We ran PBEsol on α-AlCaF5 and found that its volume is 13.1 Å³/atom. As measured, AlCaF5 (C2/c) has a volume of 13.09 Å³/atom (diffraction).
When the (11-20) facet of rubidium lanthanum selenide RbLaSe2 (R-3m) (8.8-Å-thick slab) is calculated with PET-OMat-S+D3(BJ) (machine-learned potential), the surface energy is 0.66 J/m2.
When the (11-20) surface of CsLuTe2 (R-3m) (8.8 Å film) is calculated with r2SCAN, the surface energy is 0.36 J/m2.
We ran r2SCAN on a substitutional antimony impurity at the germanium site in ordered Ge0.125Si0.875 (C2/m) (on 1 of 6 sublattice sites) and found that its mean distance from the doped site to its 4 nearest neighbours is 2.583 Å and its change in volume per atom is 0.803 %.